Simulation summary

Within r²SCAN, Ag<sub>2</sub>Si<sub>2</sub>O<sub>5</sub> (I4/mcm) is found to have a bulk modulus of 75 GPa.
VTaHf<sub>3</sub>Si<sub>3</sub>N (P-31m) was studied in r²SCAN, where its calculated band gap equals 0.00 eV.
Ga<sub>2</sub>Pt<sub>2</sub>Ba<sub>5</sub>O<sub>5</sub> (I4/mmm) was studied in r²SCAN, where its shear modulus equals 40 GPa and its Young's modulus equals 103 GPa.
Sn<sub>7</sub>Al<sub>5</sub>Ti<sub>18</sub>N<sub>9</sub> (001) (Cm) was studied in r²SCAN, where its surface energy equals 0.46 J/m².
Within r²SCAN, Zr4Fe7Si (Pnnm) is found to have a mean energy of a set of vacancies of 2.80 eV.
MnIr5 (P2/m) was studied in r²SCAN, where its density equals 20.00 g/cm³, its energy above competing phases equals 18 meV/atom, its cohesive energy equals 6.64 eV/atom and its states at Fermi level equals 0.77 per eV per atom.
AgGa5Se8 (I-4) was studied in r²SCAN+rVV10, where its net moment equals 0.00 μB per atom.
Within HSE06, SrBe2BO4F (P31c) is found to have a calculated band gap of 8.59 eV.
Within r²SCAN+rVV10, ordered Cu<sub>2</sub>Sn<sub>0.5</sub>Si<sub>0.5</sub>Te<sub>3</sub> (010) (P1) is found to have a surface energy of 0.49 J/m².
Within PBEsol, Ga<sub>4</sub>ZnBeIr<sub>6</sub> (111) (P4mm) is found to have a surface energy of 2.06 J/m².
IrGd<sub>3</sub>Te<sub>2</sub> (P2<sub>1</sub>/m) was studied in r²SCAN+rVV10, where its volume equals 27.6 Å³ per atom.
Within r²SCAN, Ta<sub>2</sub>Al<sub>2</sub>FeMn<sub>3</sub>N<sub>8</sub> (Pc) is found to have a largest atomic moment of 3.82 μB, a magnetisation of 0.06 T and a lead of parallel spins over the best other order of -192 meV per magnetic atom.
PbCa<sub>3</sub>Se<sub>4</sub> (I4/mmm) was studied in r²SCAN+rVV10, where its calculated band gap equals 1.74 eV.
Within r²SCAN, Ru<sub>12</sub>Tl<sub>12</sub>O<sub>41</sub> (P3m1) is found to have a density of 8.93 g/cm³, an energy above competing phases of 1 meV/atom, a cohesive energy of 4.39 eV/atom and a states at Fermi level of 0.22 per eV per atom.
SbO<sub>5</sub>P (C2/c) was studied in r²SCAN+rVV10, where its volume equals 12.3 Å³ per atom. As measured, SbO5P (C2/c) has a volume of 12.35 Å³/atom (diffraction).
A neutral oxygen-site vacancy in layered MnLi<sub>2</sub>O<sub>3</sub> was studied in r²SCAN+rVV10 with the RPA's correction, where its energy of a vacancy of O with the RPA's correction equals 3.31 eV.
In<sub>7</sub>MnAg<sub>8</sub>Te<sub>12</sub>Se<sub>3</sub>I (P1) was studied in r²SCAN+rVV10, where its volume equals 32.1 Å³ per atom.
BaTi(PO4)2 (C2/m) was studied in r²SCAN, where its net moment equals 0.00 μB per atom.
Ba2Nb7O6N4 (I4/mmm) was studied in r²SCAN, where its net moment equals 0.00 μB per atom.
Within HSE06+D3, PtS<sub>2</sub> (R-3m) is found to have a calculated least direct gap of 1.91 eV, a calculated band gap with spin-orbit coupling of 1.49 eV, a density of 7.69 g/cm³ and an energy above competing phases of 29 meV/atom. Experimentally, PtS2 (P-3m1) has a band gap of 0.95 eV. Experimentally, PtS2 (hexagonal, P-3m1) has a density of 7.66 g/cm³ (powder).
Within r²SCAN+rVV10, KLuO2 (P63/mmc) is found to have an energy of formation of -3.07 eV per atom.
Nd<sub>5</sub>NSe<sub>4</sub> (103) (P-1) was studied in r²SCAN, where its work function equals 2.46 eV.
Within r²SCAN+rVV10, IrTbSe<sub>3</sub> (Pnma) is found to have an energy of formation of -1.15 eV per atom.
AlCuPd<sub>2</sub> (111) (Fm-3m) was studied in r²SCAN, where its surface energy equals 1.73 J/m².